DFT results

compound & symmetry & case & theory & remark & result & lab value \\
\hline
tetragonal ordered Sr1.5Ca0.5Zn & P4/mmm & (110) surface, slab thickness = 8.2 Å & HSE & doubtful: it includes the strain energy of another functional's geometry & surface formation energy 0.48 J m⁻² & - \\
gallium antimonide & - & (100)-cut slab, about 14 Å thick, with arsenic in place of the outermost antimony & vdW-DF-C09 & - & D(E) averaged from about 0.2 eV below to about 0.2 eV above E_F 0.407 states/eV per atom & - \\
orthorhombic Ni3Ti2 & Cmcm & (001) surface, slab thickness = 8.5 Å & r²SCAN & - & vacuum work function 4.32 eV & - \\
Pd5Au4Bi & P4/mmm & (110) surface, 9.5 Å film & MS-B86bl & doubtful: it includes the strain energy of another functional's geometry & surface formation energy 0.89 J m⁻² & - \\
triclinic Ag2Au4Pd5 & P-1 & - & r²SCAN & doubtful & D(E) averaged from about 0.4 eV below to about 0.4 eV above E_F 0.503 states/eV per atom & - \\
monoclinic Zn2CdSSe2 & Cm & - & HSE & - & unit cell dimension a 7.052 Å; lattice constant b 4.070 Å; c-axis length 9.989 Å; D_calc 5.018 g/cm³; mean nearest-neighbor separation 2.436 Å; mean bond length at the Se site for 4-fold coordination 2.503 Å & - \\
monoclinic Sn5MgTe6 & C2/m & - & GGA-PBEsol & without LO-TO splitting & highest Γ-point phonon frequency 167 1/cm & - \\
hexagonal CdPdLa & P-62m & - & HSE & - & theoretical E_gap 0.00 eV & - \\
monoclinic Si7C5 & Pm & point defect V_C^{0} (site 1 of 5), simulation box of 48 atoms & HISS & - & D(E) averaged from about 0.4 eV below to about 0.4 eV above E_F 0.132 states/eV per atom & - \\
ZnGa2SnN4 & Pmm2 & Pb substituting for Sn, 1 in 4 & LDA & - & theoretical max. energy gap near E_F 0.409 eV; theoretical HOMO-LUMO gap 0.000 eV & - \\
rhombohedral Sb2S2Te & R3m & atomically thin sheet, 2L & PBEsol+D3(BJ)-ATM & doubtful & E_vac − E_CBM 4.04 eV & - \\
tetragonal silver thiogallate & - & point defect N_S, substitution level 1/16 & HSE & - & theoretical max. energy gap near E_F 1.432 eV; theoretical HOMO-LUMO gap 0.420 eV; total magnetization of the cell 0.999 Bohr magnetons; maximum site-projected spin moment 0.335 Bohr magnetons & undoped AgGaS2 (I-42d): band gap = 2.76 eV (298 K) \\
monoclinic ordered ZnGeTe0.5Se0.5 & Pm & - & HSE & - & D(E) averaged from about 0.4 eV below to about 0.4 eV above E_F 0.308 states/eV per atom; enthalpy of mixing ΔH_mix from the P3m1 end members ZnGeTe and ZnGeSe 4.644 meV/atom & - \\
rhombohedral AgRuCa2O6 & R3 & - & MS-B86bl & - & theoretical HOMO-LUMO gap 0.187 eV & - \\
Ag3Al4 & R-3m & (11-20) surface, 5.9 Å film & r²SCAN & doubtful: the cells may differ in a second way, such as a distortion that only some of them made, so their differences needn't come from the stated change & vacuum work function 4.35 eV & - \\
YCo2AlC & Cmcm & (100) surface, 3.8 Å film & HSE & doubtful & D(E) averaged from about 0.2 eV below to about 0.2 eV above E_F 0.338 states/eV per atom & - \\
trigonal NiMg2O3 & P-3m1 & (11-20) surface, slab thickness = 4.5 Å & GGA-PBEsol & - & ionization potential 3.82 eV & - \\
hexagonal SnNi & P6/mmm & (10-10) surface, slab thickness = 10.6 Å & HISS & - & vacuum work function 4.59 eV & - \\
Cu2C3S3 & P-1 & Cd substituting for Cu (site 3 of 3), 1 in 8 & SCAN+rVV10 & doubtful: it includes the strain energy of another functional's geometry & ΔE_sub -0.21 eV & - \\
monoclinic VAgBaTe3 & P2_1/m & (001) surface, slab thickness = 9.5 Å & GGA-PBEsol & - & vacuum work function 4.68 eV & - \\
arsenopyrite-type FeAsTe & - & - & HSE & - & formation enthalpy 0.00 eV atom⁻¹ & - \\
monoclinic ordered GeS0.25Se0.75 & P2_1 & point defect Cl_S, substitution level 1/4 & r²SCAN & - & theoretical max. energy gap near E_F 1.112 eV; theoretical HOMO-LUMO gap 0.000 eV & GeS0.25Se0.75 (alloy, Pnma): band gap = 1.27 eV (nanostructure, diffuse reflectance) \\
TiSe2 & P63/mmc & sheet, 3 layers & r2SCAN+D3(BJ) & - & D(E) averaged from about 0.2 eV below to about 0.2 eV above E_F 0.333 states/eV per atom & - \\
Zr3RuO & Cmcm & - & r²SCAN & - & formation enthalpy -1.44 eV atom⁻¹ & - \\
monoclinic ordered InSn0.5Ge0.5Te2 & P2/m & point defect Sb_Ge, substitution level 1/4 & HSE & - & ΔE_sub -0.07 eV & - \\
GaAl2Te3 & C2/m & - & r2SCAN+D3(BJ) & - & formation enthalpy -0.44 eV atom⁻¹ & - \\
tetragonal strontium hafnate & I4/mcm & point defect H_O (6-fold site), substitution level 1/18 & r2SCAN+rVV10 & doubtful: the moment doesn't fit the electron count, so bands are partly filled on this k-mesh & total magnetization of the cell 0.707 Bohr magnetons; maximum site-projected spin moment 0.056 Bohr magnetons & - \\
La3Si2C2 & I4/mmm & (100) surface, 3.8 Å film & GGA-PBEsol & - & D(E) averaged from about 0.2 eV below to about 0.2 eV above E_F 0.809 states/eV per atom & - \\
Cr8Mo & - & (101)-cut slab, slab thickness ca. 8 Å, Miller indices {310} in the underlying cubic lattice, V substitution at the outermost Cr positions & HSE & - & vacuum work function 3.88 eV & - \\
orthorhombic GeSi8C3 & Pmm2 & point defect V_Si^{0} (site 2 of 5), 48-atom supercell, elemental reference states & TM & doubtful: it includes the strain energy of another functional's geometry & formation enthalpy 1.05 eV & - \\
hexagonal Cu2NiCo & P-6m2 & - & GGA-PBEsol & - & D(E) averaged from about 0.2 eV below to about 0.2 eV above E_F 0.955 states/eV per atom; Fermi-surface average of v_F 3.008 10⁵ m/s; spin polarisation in the vicinity of the Fermi level -50.39 %; VRH shear modulus G 76.63 GPa; VRH Young's modulus 203.5 GPa; elastic stiffness c11 329.3 GPa & - \\
SrAg3Al2 & P6/mmm & In substituting for Ag, 1 in 18 & r2SCAN+SOC & doubtful: it includes the strain energy of another functional's geometry & ΔE_sub -0.05 eV & - \\